{"formula": "CuNiF6", "sg": "R-3", "case": "(01-12) surface", "xc": "r²SCAN+U+rVV10", "surface energy σ [J/m^2]": 0.88}
{"formula": "CdGaAlSe4", "sg": "I-4", "xc": "r²SCAN+rVV10", "compression modulus [GPa]": 41}
{"formula": "Sr(NO3)2", "sg": "Pa-3", "expt.": "volume = 13.29 Å³/atom (173 K, diffraction)", "xc": "GGA-PBEsol", "V/N [Å³ per atom]": 12.9}
{"formula": "Tl3BaCdTa3O14", "sg": "R-3m", "xc": "GGA-PBEsol", "net magnetic moment μ [μB/atom]": 0.00}